MgGa2Se4 (R-3m): theory against experiment

Lattice constant c
- calculated, r2SCAN+D3(BJ): 38.55 Å
- calculated, HSE06+D3: 38.95 Å
- expt.: 38.893 Å

Band gap
- calculated, HSE06: 1.26 eV
- calculated, r2SCAN+rVV10: 0.79 eV
- calculated, rVV10: 0.00 eV
- calculated, HSE06+D3(BJ): 1.31 eV
- calculated, rev-vdW-DF2: 0.15 eV
- calculated, HSE06+D3: 1.37 eV
- calculated, M06-SX: 1.65 eV
- calculated, mTASK: 1.75 eV
- calculated, r2SCAN+D3(BJ): 0.83 eV
- expt.: 2.2 eV (290 K, optical absorption)

Lattice constant a
- calculated, HSE06+D3: 3.886 Å
- calculated, r2SCAN+D3(BJ): 3.881 Å
- expt.: 3.95 Å